Formula, Space group, System, Theory, Average volume per atom [A^3/atom], experiment
AsF₄, "P1, no. 1", pressurized to 6 GPa, vdW-DF-C09, 11.1, -
Mg3ZrRh4, P4/mmm, -, DFT-LDA, 14.8, -
Pd₅Ag₃, "Cmmm, no. 65", -, PET-OMat-S (machine-learned potential), 16.2, -
LaNiZn₄, "P-6m2, no. 187", -, DFT-LDA, 15.9, -
NaKBr₂, "Fm-3m, no. 225", -, PET-OMat-S+D3(BJ) (machine-learned potential), 27.7, -
In4Au4BiSb3, P-43m, -, AM05, 24.9, -
cubic NbC, -, -, r2SCAN+D3(BJ), 11.1, volume 11.16 Å³/atom (diffraction)
Ag2ZnSiSe4, I-4, -, DFT-LDA, 22.9, -
SrZrGe₂O₇, "C2, no. 5", -, SevenNet-l3i5 (machine-learned potential), 14.5, -
FePtCoNi5, P4/mmm, -, r²SCAN, 11.4, -
La6AsP3Se2, C2, -, r²SCAN, 28.4, -
YPt₂Cu, "P4/mmm, no. 123", -, r²SCAN, 16.7, -
Ca₂Rh₃Co₂B₄, "Fmmm, no. 69", -, HSE, 12.5, -
W2IrPt, P4/mmm, -, DFT-LDA, 14.6, -
ScAlSi, "I4/mmm, no. 139", -, PET-OMat-S (machine-learned potential), 17.4, -
Li₂BiSbSe₄, "P2/m, no. 10", -, HSE, 23.5, -
Ga₂Al₂AsSb₃, "R3m, no. 160", -, HSE, 27.6, -
Ca2TeO, P4/mmm, -, r²SCAN, 24.8, -
Y₆InBiO₂, "Fm-3m, no. 225", -, BEEF-vdW, 22.4, -
Hg₂SnGeP₄, "I-4, no. 82", -, GGA-PBEsol, 23.5, -
RuPdGaAl, "F-43m, no. 216", -, MACE-MPA-0 (machine-learned potential), 13.9, -
MgTe, F-43m, +2.4% biaxial strain in the (001) plane, DFT-LDA, 32.6, unstrained MgTe (P63mc): volume 32.42 Å³/atom (diffraction)
Cd₂Hg₂SSe₃, "Pm, no. 6", -, PET-MAD-S 1.6 (machine-learned potential), 28.4, -
Ta₂Nb₄C₃N₃, "P3m1, no. 156", -, r²SCAN, 10.9, -